Compound	Space group	Functional	Theoretical minimum direct band gap [eV]	experiment
InPS4	I-4	hybrid DFT (HSE06)	3.61	band gap = 3.44 eV